{"compound": "monoclinic Ag2CdSnSe2S2", "space_group": "C2", "method": "hybrid DFT (HSE06)", "theoretical energy gap [eV]": 1.00}
{"compound": "triclinic CuAuF5", "space_group": "P-1", "method": "r²SCAN+U", "theoretical energy gap [eV]": 1.99}
{"compound": "Bi2(SeO3)2(SeO4)", "space_group": "C2/c", "method": "GW (G0W0@r²SCAN)", "theoretical energy gap [eV]": 6.00}
{"compound": "gamma-MoC", "space_group": "P-6m2", "method": "DFT (r2SCAN)", "theoretical energy gap [eV]": 0.00, "observed": "MoC (phase not stated): band gap = 0 eV (a metal, no gap)"}
{"compound": "monoclinic LiCaMgSiN3", "space_group": "C2/m", "method": "an optimally tuned hybrid", "theoretical energy gap [eV]": 4.83, "observed": "LiCaMgSiN3 (C2/m): band gap = 4.6 eV (powder, doped, UV/vis reflectance edge)"}
{"compound": "CuHg2AlS4", "space_group": "I-42m", "method": "hybrid DFT (HSE06)", "theoretical energy gap [eV]": 1.41}
{"compound": "orthorhombic CuAlSnS4", "space_group": "Imma", "method": "hybrid DFT (HSE06)", "theoretical energy gap [eV]": 1.46}
{"compound": "triclinic V5O9", "space_group": "P1", "method": "r²SCAN+U", "theoretical energy gap [eV]": 0.39, "observed": "V5O9 (phase not stated): band gap = 0.2 eV (insulating phase, below metal-insulator transition)"}
{"compound": "scheelite-type AgTcO4", "space_group": "I41/a", "method": "hybrid DFT (HSE06)", "theoretical energy gap [eV]": 2.75}
{"compound": "triclinic (C4H6O4)(CH4ON2)", "space_group": "P-1", "method": "r²SCAN+rVV10", "theoretical energy gap [eV]": 3.60}
{"compound": "triclinic As16S17", "space_group": "P1", "method": "HSE06+D3", "theoretical energy gap [eV]": 2.41}
{"compound": "LiP", "space_group": "P21/c", "method": "DFT (r2SCAN)", "theoretical energy gap [eV]": 1.10}
{"compound": "half-Heusler YPdSb", "space_group": "F-43m", "method": "hybrid DFT (HSE06)", "theoretical energy gap [eV]": 0.44}
{"compound": "monoclinic Ba2Mg3H10", "space_group": "C2/m", "method": "hybrid DFT (HSE06)", "theoretical energy gap [eV]": 4.03}
{"compound": "monoclinic CuCdAlTe3", "space_group": "Cm", "method": "DFT (r2SCAN)", "theoretical energy gap [eV]": 0.95}
{"compound": "orthorhombic NaCu2O2", "space_group": "Pnma", "method": "DFT (r2SCAN)", "theoretical energy gap [eV]": 0.99, "observed": "optical gap = 2.25 eV (for light polarised along the Cu²⁺ chains, between 7 and 300 K, by spectroscopic ellipsometry, on a single crystal)"}